Simulation summary

Compound  Symmetry  Case  measured  Theory  Result
InSbSeTe2  P21/m, monoclinic  -  -  PBE+D3(BJ)  formation energy from the elements -0.3 eV/atom
SnGeO4  Cmmm, orthorhombic  applied [001]–[010] shear of +5.4%  -  MACE-MPA-0 (machine-learned potential)  frequency of the lowest Γ-point optical mode (negative values denote imaginary frequencies) 122.8 cm⁻¹
B20 RhSi  -  -  RhSi (P21/c): volume = 13.04 Å³/atom (diffraction)  r2SCAN  average volume per atom 13 Å^3/atom
SrPbF4  P4/mmm  on the lattice of SrCaF4  -  PET-MAD-S 1.6 (machine-learned potential)  frequency of the lowest Γ-point optical mode (negative values denote imaginary frequencies) 95.59 cm⁻¹
rocksalt CsI  -  -  -  PBEsol  harmonic mean of the directional hole effective masses 1.129 mₑ
SnGeO2  P4/nmm  -  -  rev-vdW-DF2  formation energy from the elements -1.3 eV/atom
Sn3CO8  C2, monoclinic  -  -  MACE-MPA-0 (machine-learned potential)  formation energy from the elements -1.5 eV/atom
rhombohedral AlBiO3  R3c, rhombohedral  -  -  PBE  calculated lowest direct band-gap energy E_dir 3.054 eV
rhombohedral TaBiBa2O6  -  +2% equibiaxial strain in (0001)  TaBiBa2O6 (R-3): band gap = 3.2 eV (film, 40 nm, optical absorption)  HSE06@PBE  calculated band gap 3.6 eV
VFePt2O6  C2/c, monoclinic  -  -  PBE+U  average volume per atom 12 Å^3/atom
Ru3NbO8  Cmmm, orthorhombic  +2% equibiaxial strain in (100)  -  SevenNet-l3i5 (machine-learned potential)  strain energy per atom 12.28 meV atom⁻¹; mean biaxial stress (tension positive) 8.149 GPa
Ti4Hf2CN  P-3m1  -  -  LDA  formation energy from the elements -0.8 eV/atom